Simulation summary

Task: estimate the r2SCAN meta-GGA result for orthorhombic Al₃PSb₂ (space group Imm2).
Answer: calculated bandgap energy 1.1 eV

Task: estimate the DFT-LDA result for a freestanding sheet of Ge₂SbBiSe₅ (two layers, parallel, Se over Se).
Answer: calculated bandgap energy 0.5 eV

Task: estimate the DFT (PBE) result for orthorhombic CuGaSeS (space group I2₁2₁2₁) (1 + 1 superlattice).
Answer: heat of formation -0.5 eV/atom

Task: estimate the SCAN result for Sc2TaVAl2As2 (space group Pm) (1 + 1 superlattice) (remark: doubtful: it includes the strain energy of another functional's geometry).
Answer: heat of formation -0.5 eV/atom

Q: What does r2SCAN meta-GGA give for hexagonal MgVP₂ (space group P6₃/mmc)?
A: The D(E) averaged from about 0.4 eV below to about 0.4 eV above E_F is 0.236 states/eV per atom, the DOS spin polarization near E_F is -17.82 % and the maximum site-projected spin moment is 0.912 μB.

Q: What does DFT (PBE) give for C15 HfZn2 (space group Fd-3m)?
A: The heat of formation is -0.2 eV/atom.

Task: estimate the DFT (PBEsol) result for tetragonal Al₂SbAs (space group P4̄m2) (3 + 3 superlattice).
Answer: crystal density 4.004 g/cm3, nearest-neighbor distance averaged over all atoms 2.555 angstrom, lattice constant a 4.198 angstrom, c 17.70 angstrom, average distance from Sb to its 4 nearest neighbors 2.636 angstrom and average distance from As to its 4 nearest neighbors 2.498 angstrom

Task: estimate the r2SCAN+rVV10 result for a sheet of WS2.
Answer: calculated smallest valence-to-conduction band gap at the same k-point 2.062 eV

Q: What does HSE06 hybrid DFT give for a sheet of ScBiSe2Te (two layers, parallel, Te over Sc)?
A: The calculated smallest valence-to-conduction band gap at the same k-point is 0.782 eV.

Q: What does BLYP give for HfZr3N4 (space group Cmmm) (remark: doubtful: it includes the strain energy of another functional's geometry)?
A: The heat of formation is -1.9 eV/atom.

Task: estimate the HSE06@PBE result for a freestanding sheet of WSSe (two layers, parallel, S over Se) (remark: doubtful).
Answer: ionization energy 4.6 eV

Task: estimate the PET-MAD-S 1.6 (machine-learned potential) result for hexagonal ZrMoN₂ (space group P6̄m2).
Answer: second-order elastic constant C44 145.2 GPa, highest Gamma-point phonon wavenumber of the calculated cell 591.6 cm⁻¹, isotropic Poisson ratio (VRH) 0.218, longitudinal sound velocity v_l (polycrystalline) 7.197 km s⁻¹, transverse wave speed c_T in a polycrystalline solid 4.321 km s⁻¹ and θ_D from the mean sound velocity 637.7 K

Task: estimate the rev-vdW-DF2 result for monoclinic Sn₂Ge₂SSe₃ (space group Pm) (2 + 2 superlattice).
Answer: electron band mass 0.32 mₑ

Q: What does DFT-LDA give for hexagonal WMoSe₄ (space group P6̄m2)?
A: The cell volume per atom is 19 A^3/atom.

Q: What does DFT (PBEsol) give for hexagonal HfZrN₂ (space group P6̄m2)?
A: The D(E) averaged from about 0.4 eV below to about 0.4 eV above E_F is 0.247 states/eV per atom.

Q: What does DFT (PBEsol) give for Pd2SiGe (space group Pmc21) (1 + 1 superlattice)?
A: The heat of formation is -0.6 eV/atom.

Task: estimate the r2SCAN meta-GGA result for hexagonal zirconium nitride (space group P6₃/mmc).
Answer: cell volume per atom 12 A^3/atom
Experiment gives ZrN (Fm-3m) a volume of 11.99 Å³/atom (diffraction).

Q: What does r2SCAN meta-GGA give for LaPtSi (space group I41md)?
A: The crystal density is 9.021 g/cm3, the nearest-neighbor distance averaged over all atoms is 2.693 angstrom, the lattice constant a is 4.278 angstrom, the c is 14.57 angstrom and the average distance from Si to its 3 nearest neighbors is 2.449 angstrom.
Measurements on it find a = 4.249, c = 14.534 Å (tetragonal, ordered derivative of alpha-ThSi2 type, powder, X-ray diffraction).

Task: estimate the rev-vdW-DF2 result for a sheet of GeSc2Se2Te2 (two layers, turned 180°, Se over Te) (remark: doubtful).
Answer: CBM depth below vacuum 5.4 eV

Task: estimate the DFT (PBEsol) result for monoclinic Hf₂Ti₂CN (space group P2) (2 + 2 superlattice).
Answer: heat of formation -1.0 eV/atom

Task: estimate the PET-OMAD-S+D3(BJ) (machine-learned potential) result for WMoS4 (space group P-6m2).
Answer: heat of formation -1.1 eV/atom

Task: estimate the LAK result for a freestanding sheet of gallium selenide (two layers, turned 180°, Se over Se).
Answer: CBM depth below vacuum 3.3 eV

Q: What does LDA (VWN) give for L10 PtFe (space group P4/mmm)?
A: The D(E) averaged from about 0.4 eV below to about 0.4 eV above E_F is 0.854 states/eV per atom, the DOS spin polarization near E_F is -35.51 % and the maximum site-projected spin moment is 2.882 μB.
Experimentally, PtFe (P4/mmm) has an ordered moment of 2.8 μB (for Fe, by neutron diffraction, on a bulk sample).

Task: estimate the PET-MAD-S 1.6 (machine-learned potential) result for rhombohedral Cs₂CdPbF₆ (space group R3̄m) (2 + 2 superlattice).
Answer: cell volume per atom 20 A^3/atom